[r2SCAN+U+rVV10] vanadium trichloride (VCl3) (No. 193): volume = 23.9 Å3/atom; vs lab value: VCl3 (R-3): volume = 22.62 Å³/atom (diffraction)